First-principles data

| compound | symmetry | system | measured | functional | remark | result |
|---|---|---|---|---|---|---|
| chalcopyrite AgAlS$_{2}$ | - | - | - | DFT-HSE06 | - | ΔE$_{f}$ -0.90 eV atom⁻¹ |
| ZrV$_{4}$Mo | F-43m, #216 | Nb$_\text{V}$ center, 1 in 16 | - | DFT-HSE06 | - | substitution energy 0.19 eV |
| KMgCuS2 | P-1 | Bi substituting for S, 1 in 12 | - | DFT-HSE06 | - | computed maximum bandgap in the neighbourhood of the Fermi energy 1.544 eV; computed energy separation between the highest filled and lowest empty states 1.032 eV; total spin moment m$_{s}$ of the cell 1 Bohr magnetons; largest local magnetic moment (spin contribution) 0.199 Bohr magnetons |
| Bi2Se3O10 | C2/c | As substituting for Se (3-fold site), 1 in 6 | - | r²SCAN+D3(BJ)-ATM | - | total spin moment m$_{s}$ of the cell 1 Bohr magnetons; largest local magnetic moment (spin contribution) 0.166 Bohr magnetons |
| K5H4F | Immm | - | - | DFT-HSE06 | - | computed smallest direct gap 4.816 eV |
| Ni$_{2}$SiO$_{4}$ | Fd-3m, #227 | C$_\text{Si}$ center, 1 in 4 | - | DFT-PBEsol | - | total spin moment m$_{s}$ of the cell 16 Bohr magnetons; largest local magnetic moment (spin contribution) 1.565 Bohr magnetons |
| Ni$_{3}$AuSn$_{6}$ | C2/m, #12 | - | - | DFT-r2SCAN | - | average DOS within approximately ±0.4 eV of the Fermi level 0.354 states/eV per atom |
| ordered Cu2GeSe0.5S0.5Te2 | Cm, monoclinic | - | - | vdW-DF-cx | doubtful: it includes the strain energy of another functional's geometry | ΔE$_{f}$ -0.02 eV atom⁻¹ |
| NaAgTl$_{2}$F$_{6}$ | R3, #146 | Si$_\text{Tl}$ center (6-fold site), 1 in 6 | - | MS0 | - | total spin moment m$_{s}$ of the cell 1 Bohr magnetons; largest local magnetic moment (spin contribution) 0.395 Bohr magnetons |
| Ca$_{2}$PbSnO$_{6}$ | - | (010)-oriented film, about 12 Å thick (on the ordered crystal's own axes), with S for the outermost O | - | vdW-DF2 | - | ionization energy 6.68 eV |
| Ga$_{3}$NAs$_{2}$ | C222$_{1}$, #20 | In$_\text{Ga}$ center (next to 2 N), 1 in 12 | - | DFT-HSE06 | - | substitution energy 0.50 eV |
| MgCd2HgTe4 | R3m | - | - | DFT-r2SCAN | - | ΔE$_{f}$ -0.60 eV atom⁻¹ |
| Rh$_{2}$MoWO$_{10}$ | Pmm2, #25 | - | - | DFT-HSE06 | - | average DOS within approximately ±0.4 eV of the Fermi level 0.095 states/eV per atom; spin polarisation near the Fermi level -55.22 %; largest local magnetic moment (spin contribution) 0.599 Bohr magnetons |
| In$_{4}$AlN$_{2}$As$_{3}$ | R3m, #160 | - | - | BEEF-vdW | doubtful: it includes the strain energy of another functional's geometry | ΔE$_{f}$ 0.00 eV atom⁻¹ |
| LaCuOTe | P4/nmm, #129 | As$_\text{Te}$ center, 1 in 8 | - | DFT-r2SCAN | - | unit cell dimension a 4.163 Å; unit cell dimension c 9.319 Å; mean dopant-site bond length (CN = 4) 2.419 Å; change in cell volume per atom -1.325 % |
| Fe$_{5}$Al$_{2}$(10-11) | R-3m, #166 | 10.2 Å film | - | DFT-r2SCAN | doubtful: it includes the strain energy of another functional's geometry | specific surface energy 2.61 J/m^2 |
| HfZrMoSi$_{2}$ | Cmmm, #65 | - | - | DFT-HSE06 | - | V/N 16.8 A^3/atom |
| corundum-type V$_{2}$O$_{3}$ | R-3c, #167 | Mg$_\text{V}$ center, 25% Mg | - | DFT-r2SCAN | - | unit cell dimension a 4.978 Å; unit cell dimension c 13.79 Å; mean dopant-site bond length (CN = 6) 2.086 Å; change in cell volume per atom -1.393 % |
| hafnium titanium tin sulfide HfTiSnS6 | Cm, #8 | - | - | r²SCAN+D3(BJ) | - | mean layer spacing 5.871 Å |
| In$_{2}$PAs | Cm, #8 | - | - | mTASK | - | computed maximum bandgap in the neighbourhood of the Fermi energy 1.179 eV; computed energy separation between the highest filled and lowest empty states 1.179 eV |
| Nb2S9 | P-1 | - | - | rVV10 | - | ΔE$_{f}$ -0.70 eV atom⁻¹ |
| Ni$_{2}$CuIn(100) | I-4m2, #119 | 3.7 Å film | - | DFT-r2SCAN | - | specific surface energy 1.45 J/m^2 |
| FrCrSe2 | R-3m | (11-20) surface, 7.7 Å film | - | DFT-r2SCAN | - | electron affinity χ 2.76 eV |
| CuAlSSe | Cc | (010) surface, 15.3 Å film | - | DFT-HSE06 | - | computed bandgap energy 2.79 eV |
| W2Mo3S2Se8 | Cm | sheet, 2 layers | - | r²SCAN+D3(BJ) | doubtful | ionization energy 5.30 eV |
| L12 TiIr$_{3}$(311) | - | 6.9 Å film | - | DFT-PBEsol | - | electron work function 4.64 eV |
| ZrSn$_{2}$S$_{2}$Se$_{4}$ | P3m1, #156 | - | - | HSE06+D3(BJ) | - | computed maximum bandgap in the neighbourhood of the Fermi energy 1.231 eV; computed energy separation between the highest filled and lowest empty states 1.231 eV |
| MgZn$_{2}$Te$_{3}$(100) | I-4m2, #119 | 4.4 Å film | - | r²SCAN+D4 | - | ionization energy 5.75 eV |
| Mn2Co21B6 | Fm-3m | Cu substituting for Co (3-fold site), 1 in 21 | - | DFT-PBEsol | - | substitution energy 0.54 eV |
| Zn$_{2}$SiO$_{4}$ | I-42m, #121 | - | Zn2SiO4 (R-3): volume = 12.52 Å³/atom (diffraction) | rigid-ion Morse (force field) | - | V/N 12.3 A^3/atom |
| CrZrCN(11-20) | R3m, #160 | 7.9 Å film | - | DFT-r2SCAN | not the ground state | computed bandgap energy 0.00 eV |
| LaPdGaN | P4/nmm, #129 | neutral V$_\text{La}$ center, 32-atom cell | - | DFT-HSE06 | - | average DOS within approximately ±0.4 eV of the Fermi level 0.242 states/eV per atom |